Q: What does r2SCAN, without spin-orbit coupling, over all directions give for HfMgN2 (space group I4_1/amd)?
A: The mean electron effective mass is 0.28 m_e.

In experiments on CaMoO4 (tetragonal, I41/a), the density is 4.255 g/cm³ (X-ray density).
Task: estimate the r2SCAN+rVV10 result for CaMoO4 (space group I41/amd).
Answer: density 3.77 g/cm³, energy above competing phases 60 meV/atom and cohesive energy 6.00 eV/atom

Q: What does r²SCAN give for Ti5Ge4 (space group Pnma)?
A: The formation energy is -0.74 eV/atom.

Q: What does HSE06+D3 give for SnIn2ZnSb4 (space group I-42m)?
A: The formation energy is -0.08 eV/atom.

Task: estimate the r2SCAN+rVV10 result for GdS2H (100) (space group P2_1/c).
Answer: surface energy 0.44 J/m2

Task: estimate the the study of a defect (r2SCAN, against HSE06's band edges) result for copper at an interstitial site (Cu_i) in Ga5In3O12 (space group Ia-3d).
Answer: defect's formation energy in mid-gap, under the growth that favours it 1.23 eV and mid-gap cost of interstitial Cu from its element 1.23 eV

Q: What does r2SCAN+rVV10 give for ZrAg2Br6 (0001) (space group R-3)?
A: The adsorption energy of CO by the try's functional is -0.096 eV and the length of the adsorbed CO's bond is 1.127 Å.

Task: estimate the r²SCAN result for Cu5Au (space group Cmmm).
Answer: bulk modulus 161 GPa

Q: What does r²SCAN give for RuCaO4 (space group Cmcm)?
A: The largest atomic moment is 0.58 μB, the magnetisation is 0.00 T, the size of the spin polarisation at Fermi level is 0.00 % and the lead of parallel spins over the best other order is -25 meV per magnetic atom.

As measured, WO3 (P21/c) has a bulk modulus of 27 GPa.
Task: estimate the r2SCAN+U+rVV10 result for WO3 (space group P4/nmm).
Answer: bulk modulus 180 GPa

Task: estimate the r²SCAN result for L10 AgPd (100).
Answer: work function 4.71 eV

Task: estimate the r²SCAN result for AlCoMn2 (space group F-43m).
Answer: bulk modulus 105 GPa

Task: estimate the r²SCAN result for Cu2MoO5 (space group C2/m).
Answer: bulk modulus 64 GPa

As measured, Ag2GeS3 (Cmc21) has a volume of 22.06 Å³/atom (diffraction).
Q: What does HSE06 give for Ag2GeS3 (space group Cmc2_1)?
A: The volume is 22.7 Å³/atom.

Task: estimate the r²SCAN result for CoThY2 (space group Pnma).
Answer: bulk modulus 57 GPa

Task: estimate the r²SCAN result for GaFe4Mn (-221) (space group P-1).
Answer: work function 4.59 eV

Q: What does r²SCAN give for Ag2W2O7 (space group P-1)?
A: The density is 7.68 g/cm³, the energy above competing phases is -7 meV/atom and the cohesive energy is 5.52 eV/atom.

Task: estimate the a hydrogen-like model (on r2SCAN's band mass) result for hydrogen at an interstitial site (H_i) in Nb8SrO14 (space group Pbam) (remark: a hydrogen-like estimate).
Answer: defect's donor level, below the conduction-band bottom 0.03 eV and defect's deepest level, from the nearer band edge 0.03 eV

Task: estimate the r²SCAN result for CaGa2S4 (space group Cccm).
Answer: formation energy -1.30 eV/atom

Task: estimate the r²SCAN result for RbC4N5 (space group P2_1/c).
Answer: shear modulus 6 GPa and Young's modulus 15 GPa

Q: What does r²SCAN give for Heusler InZrNi2?
A: The formation energy is -0.45 eV/atom.

In the lab, Sb2Te3 (rhombohedral, R-3m) shows a band gap of 0.3 eV.
Task: estimate the G0W0 with spin-orbit coupling result for Sb2Te3 (space group C2/m).
Answer: calculated band gap 0.50 eV

Q: What does r²SCAN give for Ag4Hg3Sn2Se9 (space group P1)?
A: The calculated band gap is 0.36 eV.

Q: What does HSE06 give for SnW17Se36 (space group P-6m2)?
A: The calculated band gap is 0.55 eV.